L12 TaAl3; PET-OMAD-S (machine-learned potential); atomic volume: 15.6 Å3/atom [experimental value: TaAl3 (I4/mmm): volume = 15.75 Å³/atom (293 K, diffraction)]
I2Br (space group C2, no. 5), +3% uniaxial deformation along [010]; vdW-DF-C09 (remark: without LO-TO splitting); top zone-centre optical mode: 171 cm^-1
Cs5AuO2S (space group P4/mmm); HSE06; calculated density: 4.617 g/cm^3; mean distance to the closest neighbouring atom: 2.721 Å; lattice parameter a: 5.867 Å; c: 9.671 Å; ⟨d⟩ from the S site to its 12 NNs: 3.927 Å
CdZn3S3Se (space group R3m); PET-MAD-S 1.6 (machine-learned potential); atomic volume: 21.8 Å3/atom